Computed values

compound & space group & system & theory & remark & highest-frequency Γ mode without LO–TO splitting [cm^-1] & measured \\
\hline
Al3GaSc2N6 & Cm, monoclinic & - & MACE-MPA-0+D3(BJ) (machine-learned potential) & without LO-TO splitting & 738 & - \\
In3BAs3Bi & Amm2 & - & PET-OMat-S (machine-learned potential) & without LO-TO splitting & 541 & - \\
KRbAu2 & Fm-3m & - & MACE-MPA-0 (machine-learned potential) & without LO-TO splitting & 96 & - \\
In2SbAs & P-4m2, tetragonal & - & PBEsol & without LO-TO splitting & 198 & - \\
Mo2Ti4BN & P-3m1, trigonal & - & PET-OMat-S (machine-learned potential) & without LO-TO splitting & 643 & - \\
SnGe2Se3 & I4/mmm, tetragonal & - & SevenNet-0 (machine-learned potential) & without LO-TO splitting & 125 & - \\
Cd2Mg2Se3Te & P3m1, trigonal & - & PBE & without LO-TO splitting & 297 & - \\
GaAlNP & P3m1 & +1% biaxial strain in the (0001) plane & PBEsol & without LO-TO splitting & 542 & - \\
Al2NiRh & C2/m, monoclinic & - & PBEsol & without LO-TO splitting & 384 & - \\
SnHfO4 & Cmmm, orthorhombic & (001)-plane biaxial strain: +1.6% & PBEsol & without LO-TO splitting & 734 & - \\
GaB5N6 & P-62m, hexagonal & - & PET-OMAD-S+D3(BJ) (machine-learned potential) & without LO-TO splitting & 1476 & - \\
GeSnO4 & P2_1/c, monoclinic & +1.6% biaxial strain parallel to (001), zero out-of-plane strain & rigid-ion Morse (force field) & without LO-TO splitting & 873 & - \\
SnGe4 & R3m, rhombohedral & - & PBE & without LO-TO splitting & 256 & - \\
AlLiTe2 & R-3m, rhombohedral & - & optB88-vdW & without LO-TO splitting & 335 & - \\
Al4SbP3 & P-43m, cubic & uniaxially strained by +2% along [001] & MACE-MPA-0+D3(BJ) (machine-learned potential) & without LO-TO splitting & 398 & - \\
HfWSi4 & Amm2 & - & PET-OMat-S (machine-learned potential) & without LO-TO splitting & 399 & - \\
InGaS2 & P-6m2 & - & LDA & without LO-TO splitting & 350 & - \\
Al2AgTi & P4/mmm, tetragonal & at 3 GPa & SevenNet-0 (machine-learned potential) & without LO-TO splitting & 296 & - \\
ScYN2 & P4/mmm & - & PBEsol & without LO-TO splitting & 525 & - \\
chalcopyrite BeSnAs2 & I-42d & +0.5% uniaxial strain along [110] & PBEsol & without LO-TO splitting & 530 & - \\
Cr2ZnO4 & Fd-3m, cubic & - & PBEsol & not the ground state; without LO-TO splitting & 660 & highest zone-centre phonon 688 cm⁻¹ (cubic spinel, single crystal, 300 K, Raman scattering) \\
diopside (MgCaSi2O6) & - & - & r2SCAN & without LO-TO splitting & 1069 & highest zone-centre phonon 1074 cm⁻¹ (powder, FTIR absorption peak) \\
NiAs-type MgTe & P6_3/mmc, hexagonal & (10-10)-plane biaxial strain: +2% & r2SCAN & without LO-TO splitting & 298 & - \\
Zr2SiGe & Pmmm & on the lattice of Ti2SiGe & PET-MAD-S 1.6 (machine-learned potential) & without LO-TO splitting & 434 & - \\
cubic diamond (C) & - & uniaxially strained by -1% along [001] & vdW-DF-cx & without LO-TO splitting & 1324 & unstrained C (diamond, Fd-3m): highest zone-centre phonon 1331 cm⁻¹ (Raman) \\
W7Al & P2/m, monoclinic & - & EAM (force field) & without LO-TO splitting & 319 & - \\
Si2GeSn & P3m1, trigonal & uniaxially strained by -2.25% along [1-100] & PBEsol & without LO-TO splitting & 444 & - \\
GeAl2 & P-3m1, trigonal & - & PBE & without LO-TO splitting & 279 & - \\
HfMgP2 & R-3m, rhombohedral & - & PET-OMAD-S (machine-learned potential) & without LO-TO splitting & 330 & - \\
NbTaN2 & Imm2, orthorhombic & - & revPBE & without LO-TO splitting & 575 & - \\
PbI2 & - & ultrathin sheet & PET-OMat-S (machine-learned potential) & without LO-TO splitting & 115 & - \\
LiAsBr4 & C2/m, monoclinic & - & PBE+D3(BJ) & without LO-TO splitting & 288 & - \\